First-principles data

β-Mg3As2 in P-3m1
functional: PET-OMAD-S (machine-learned potential)
cell volume per atom: 21 Å^3/atom
measured: Mg3As2 (Pn-3m): volume = 22.70 Å³/atom (diffraction)

In2Ga3N5 in R3m
functional: PET-MAD-S 1.6 (machine-learned potential)
cell volume per atom: 13 Å^3/atom

GaAl$_{3}$As$_{4}$ in #160
functional: GFN1-xTB (tight binding)
cell volume per atom: 22 Å^3/atom

rock-salt SrTe in Fm-3m, -0.8% biaxial strain in the (001) plane
functional: LDA
cell volume per atom: 34 Å^3/atom

CuCo$_{2}$O$_{3}$ in #139
functional: PBE
remark: not the ground state
cell volume per atom: 10 Å^3/atom

MgZnSSe in P3m1
functional: PBE
cell volume per atom: 23 Å^3/atom

hcp palladium in #194
functional: EAM (force field)
cell volume per atom: 15 Å^3/atom
measured: Pd (Fm-3m): volume = 14.75 Å³/atom (diffraction)

WTiO4 in Cmmm, +1.5% biaxial strain in the (001) plane
functional: PBEsol
cell volume per atom: 11 Å^3/atom